DFT results

- InGaAlTe$_{3}$ (space group #8), under biaxial strain of +2.4% in the (001) plane: HSE06+D3 theoretical lowest direct bandgap 1.830 eV, E(ε) − E(0) 4.862 meV atom⁻¹, mean in-plane stress (negative in compression) 0.961 GPa
- cubic IrNbBa2O6 (space group No. 225): PBEsol ΔH$_{f}$ -2.46 eV/atom
- TeO2 (space group Ima2), +4.5% shear strain between [001] and [100]: LDA theoretical lowest direct bandgap 2.868 eV [experiment: unstrained TeO2 (alpha-TeO2 (paratellurite), P41212): smallest direct gap = 3.79 eV (powder, diffuse reflectance spectroscopy)]
- ScPd$_{6}$Bi (space group #123): SevenNet-l3i5 (machine-learned potential) (remark: without LO-TO splitting) highest-frequency Γ mode without LO–TO splitting 213 cm-1
- YbBr$_{2}$ (space group #58): r2SCAN (remark: doubtful: two programs disagree under PBEsol) cell volume per atom 31.6 Å³/atom [experiment: volume = 33.46 Å³/atom (diffraction)]
- rocksalt RbF, -1% uniaxial deformation along [001]: WC theoretical lowest direct bandgap 5.859 eV [experiment: unstrained RbF (rock salt, Fm-3m): band gap = 10.3 eV (mostly low-temperature values)]
- Ag2AlTlS4 (space group I-4): PET-OMat-S (machine-learned potential) Voigt–Reuss–Hill shear modulus 16.19 GPa, polycrystalline Young's modulus (Hill) 44.11 GPa, elastic tensor component C$_{11}$ 68.12 GPa, elastic tensor component C$_{12}$ 48.00 GPa, elastic tensor component C$_{13}$ 46.68 GPa, elastic tensor component C$_{33}$ 63.61 GPa
- CsCaSbCl$_{6}$ (space group #149): LDA cell volume per atom 33.2 Å³/atom
- Ra$_{2}$LaOsO$_{6}$ (space group #225), under biaxial strain of +3% in the (001) plane: r2SCAN highest spin magnetic moment among all atomic sites 2.156 Bohr magnetons, median photon energy of the optical transitions 7.231 eV, E(ε) − E(0) 23.53 meV atom⁻¹, mean in-plane stress (negative in compression) 7.421 GPa
- CrAl (space group #227): r2SCAN+rVV10 ΔH$_{f}$ -0.16 eV/atom
- SiO2 (space group P6222), +0.8% uniaxial strain along [0001]: optB88-vdW E(ε) − E(0) 0.268 meV atom⁻¹, tension-positive uniaxial stress 0.778 GPa
- FePt2Zn (space group Pmmm), spins parallel: LDA density of states within about 0.4 eV of the Fermi energy 0.652 states/eV per atom, electron spin polarization in an energy window around E$_{F}$ -54.86 %, highest spin magnetic moment among all atomic sites 3.011 Bohr magnetons
- NaInAs (space group #12): r2SCAN ΔH$_{f}$ -0.50 eV/atom
- ordered Cd$_{0.25}$Hg$_{0.25}$Zn$_{0.5}$Se$_{0.125}$S$_{0.875}$ (space group #6), sheared by +4.5% between the [010] and [001] axes: M06-SX theoretical E$_{g}$ 1.83 eV
- Sr$_{3}$MgFe$_{2}$O$_{9}$ (space group #164), under biaxial strain of -1.5% in the (0001) plane: HSE06 theoretical lowest direct bandgap 1.726 eV, highest spin magnetic moment among all atomic sites 2.741 Bohr magnetons
- Cd4Hg2SeTe5 (space group Cm), at 1 GPa: HSE06 cell length a 16.88 angstrom, b lattice parameter 4.558 angstrom, c 10.86 angstrom, theoretical density 6.473 g cm⁻³, average nearest-neighbor distance 2.763 angstrom, distance from cadmium to the closest atom in its first coordination shell 2.655 angstrom